DFT results

formula  symmetry  system  theory  result  experiment
CH3SiNO  Pnma  +2% biaxial strain in the (001) plane  RS-DDH  calculated smallest direct gap 9.382 eV  -
Mg3Al2S6  R3  at the lattice parameters of Mg3Al2Se6  AK13  calculated smallest direct gap 4.045 eV  -
CH4N2Te  P2_1/c  -  SCAN0  calculated smallest direct gap 5.091 eV  -
Ga2B4As3Sb3  P3m1  -  GW (G0W0@HSE06)  calculated smallest direct gap 1.121 eV  -
spinel CdIn2O4  -  at 12 GPa  DFT (r2SCAN)  calculated smallest direct gap 1.894 eV  -
Cs4Sn2Cl4IBr3  Amm2  -  DFT (LDA)  calculated smallest direct gap 1.434 eV  -
In4Ta2O11  P-1  at the lattice parameters of Bi4Ta2O11  hybrid DFT (HSE06)  calculated smallest direct gap 3.031 eV  -
HfSnPt2Se8  P2/m  -  DFT (LDA)  calculated smallest direct gap 0.698 eV  -
K2Cd2STeSe  Cm  +1.5% (001) biaxial strain, out-of-plane dimension fixed  PBE0  calculated smallest direct gap 2.815 eV  -
CdSn3Se2Te2  R3m  at the lattice parameters of CdPb3Se2Te2  hybrid DFT (HSE06)  calculated smallest direct gap 0.681 eV  -
Sr2Ta2O7  Cmc2_1  +0.75% strain applied along the [010] axis  DFT (PBEsol)  calculated smallest direct gap 2.867 eV  unstrained Sr2Ta2O7 (Cmcm): band gap = 4.6 eV (powder)
TiCl3  -  isolated sheet, uniaxially strained by +1% along a shortest lattice vector  DFT (PBEsol)  calculated smallest direct gap 0.312 eV  -
V2CoIrSi2  P-4m2  -2% strain applied along the [110] axis  DFT (r2SCAN)  calculated smallest direct gap 0.682 eV  -
SiGe4  R-3m  at 4.5 GPa  GW (G0W0@HSE06)  calculated smallest direct gap 1.399 eV  Si0.2Ge0.8 (hexagonal (lonsdaleite, 2H) random alloy, P63/mmc): band gap = 0.57 eV (nanostructure, 4 K, photoluminescence)
KClF6  R-3m  -  hybrid DFT (HSE06)  calculated smallest direct gap 4.568 eV  -
Ga2ScAlO6  C2/m  -  hybrid DFT (HSE06)  calculated smallest direct gap 3.610 eV; hole mass (harmonic mean over directions) 1.200 m_e  -